Crystal & Space group & Case & Theory & Remark & Result & experimental value \\
\hline
TaMoN & P4/nmm & at 1.5 GPa & r²SCAN & - & unit cell dimension a 3.077 angstrom; lattice constant c 7.816 angstrom; density 13.06 g/cm^3; average nearest-neighbor distance ⟨dNN⟩ 2.193 angstrom; minimum first-shell coordination distance d_min of Mo 2.188 angstrom; longest Mo bond length in the first coordination shell 2.188 angstrom & TaMoN (P4/nmm) at ambient pressure: a = 3.081, c = 7.8 Å (diffraction) \\
zirconium tungsten germanide (Zr2WGe6) & No. 21 & - & r²SCAN & - & calculated energy band gap 0.00 eV & - \\
magnesium cadmium zinc telluride (MgCd2ZnTe4) & No. 160 & R3m ordering, 10% unlike pairs & HSE06 & - & E_form -0.69 eV/atom & - \\
FePt6Ni intermetallic & No. 123 & +4.5% isotropic strain within the (001) plane & PBEsol+DMFT & - & largest long-lived d-shell local moment in the paramagnetic state 2.801 Bohr magnetons; maximum short-time (τ = 0) d-shell moment 2.959 Bohr magnetons & - \\
InLaOSe2 & No. 39 & - & MACE-MPA-0 (machine-learned potential) & - & E_form -1.87 eV/atom & - \\
Ge2Al2S5 & No. 164 & - & HSE06 & - & electronic DOS in a window of about ±0.2 eV centered on the Fermi energy 0.022 states/eV per atom & - \\
Nb4WCr3N4 & Amm2 & - & PBEsol & - & Debye temperature (elastic) 639.3 K & - \\
TaIr7 intermetallic & No. 225 & - & PET-MAD-S 1.6 (machine-learned potential) & - & V/N 14.6 Å³/atom & - \\
TaWSSe3 & No. 12 & - & r2SCAN+D3(BJ) & - & calculated energy band gap 0.00 eV & - \\
Xe & Fm-3m & - & HSE06+D3 & - & calculated minimum direct band gap 7.383 eV; hole eff. mass (directional harmonic avg.) 1.995 m_e; isotropic shear modulus μ (Hill approximation) 0.89 GPa; Young's modulus (Voigt–Reuss–Hill average) 2.28 GPa; elastic constant C11 2.35 GPa; elastic constant C12 1.38 GPa & Xe (solid, Fm-3m): band gap = 9.3 eV (55 K) \\
lutetium copper cobalt phosphide (LuCuCoP2) & No. 119 & - & PBEsol+SOC & - & electronic DOS in a window of about ±0.2 eV centered on the Fermi energy 0.298 states/eV per atom & - \\
YTiTa2O8 & P2 & - & PBEsol & - & optical reflectivity at a wavelength of 589 nm 13.70 %; RI at 589 nm 2.167; imaginary part of the refractive index at 589 nm 0.118; RI at 193 nm 2.043; imaginary part of the refractive index at 193 nm 1.349 & - \\
lanthanum gallium oxide (LaGaO3) & No. 221 & - & LDA & - & E_form -2.98 eV/atom & - \\
lanthanum yttrium copper silicide (LaYCu2Si2) & No. 164 & - & BEEF-vdW & - & V/N 20.1 Å³/atom & - \\
C4H6 & No. 12 & -2.25% (001) biaxial strain, out-of-plane dimension fixed & LDA & doubtful & hole eff. mass (directional harmonic avg.) 1.087 m_e & - \\
LaZnGa intermetallic & No. 44 & - & rMS-RPBEl & - & electronic DOS in a window of about ±0.2 eV centered on the Fermi energy 0.543 states/eV per atom & - \\
RhCu3Al4 intermetallic & No. 123 & - & MACE-MPA-0 (machine-learned potential) & without LO-TO splitting & highest phonon wavenumber at q = 0 (without LO–TO splitting) 340 cm^-1 & - \\
BiAgOSe & No. 129 & - & HSE06 & - & calculated minimum direct band gap 1.333 eV & - \\
Zr2Sn intermetallic & No. 62 & - & PBEsol & - & V/N 21.6 Å³/atom & - \\
Fe4Ni2ZnGa & P-4m2 & - & MS-B86bl & - & electronic DOS in a window of about ±0.2 eV centered on the Fermi energy 0.570 states/eV per atom; electron spin polarization in an energy window around EF -22.97 %; maximum local spin moment 2.659 Bohr magnetons & - \\
L12 PtNi3 & Pm-3m & spins alternating (111) planes & r²SCAN & - & magnetic moment 0.00 μB per atom & PtNi3 (Cu3Au type (L1_2), ordered, Pm-3m): saturation moment per atom = 0.38 μB (annealed, ordered; extrapolated to 0 K) \\
hafnium cobalt germanide (Hf3Co4Ge4) & No. 71 & - & HSE06 & - & V/N 14.4 Å³/atom & - \\
NaAlSiO4 & I-4 & - & HSEsol & - & calculated energy band gap 6.72 eV & - \\
Hg2Cd2S3Se & No. 6 & - & rSCAN & doubtful & hole eff. mass (directional harmonic avg.) 0.138 m_e & - \\